First-principles data

Na$_{2}$Si$_{2}$Se$_{5}$ (space group Cmcm) by r2SCAN+rVV10 with independent particles and HSE06's gap => linear absorption coefficient at a wavelength of 589 nm 0.00 per μm
In$_{2}$TeSe$_{2}$ (space group Cc) by r2SCAN+rVV10, averaged at 300 K => average hole effective mass 0.77 m0
NiAs-type MnSe (space group P63/mmc) by HSE06 => theoretical lowest direct bandgap 2.65 eV [measured: MnSe (F-43m): band gap = 3.4 eV (film)]
Na$_{5}$AgSb$_{2}$S$_{6}$ (space group Pm) by DD-r2SCANH with spin-orbit coupling => theoretical bandgap 3.7 eV
Sr$_{2}$GeC$_{3}$H$_{2}$ (space group P-3m1) by r2SCAN => ρ$_{calc}$ 3.54 g/cm³, cohesion energy 4.74 eV per atom, DOS at the Fermi level 0.205 per eV per atom
CuScTeSe (space group P2$_{1}$/m) by HSE06 => magnetic moment per atom 0.0 μB/atom
Cs$_{2}$KSbF$_{6}$ (space group R3m) by r2SCAN+U => ρ$_{calc}$ 4.24 g/cm³
rhombohedral GeSe (space group R3m) by r2SCAN+rVV10 => theoretical lowest direct bandgap 0.52 eV [measured: GeSe (orthorhombic layered, Pnma): smallest direct gap = 1.21 eV (300 K, photoreflectance)]